Computed values

Formula  Symmetry  System  experiment  Theory  Result
La3BaO3  No. 5  -  -  DFT-r2SCAN  ρ 5.66 g/cm3; formation energy ΔEcp relative to the most competing phases 56 meV per atom; cohesion energy 5.77 eV/atom; density of states at the Fermi energy 0.24 per eV per atom
α-molybdenum diboride  -  -  band gap 0 eV (hexagonal, metallic, no gap)  DFT-r2SCAN  calculated E_gap 0.0 eV
In7Si2  No. 166  -  -  DFT-r2SCAN  heat of formation 0.2 eV/atom
Tl4SnS4  C2/m  (101) surface  -  r²SCAN+rVV10  E_surf 0.3 J m-2
Al2InAs3  No. 9  -  -  r²SCAN+rVV10  volume 24 Å3/atom
RuFe3Y2  No. 166  (01-15) slab  -  DFT-PBEsol  WF 3.5 eV
GaFe  No. 62  (102) slab  -  DFT-r2SCAN  E_surf 1.2 J m-2
Mn2Ti  No. 194  -  formation enthalpy -86.75 kJ/mol (298 K, drop calorimetry)  DFT-PBEsol  heat of formation -0.3 eV/atom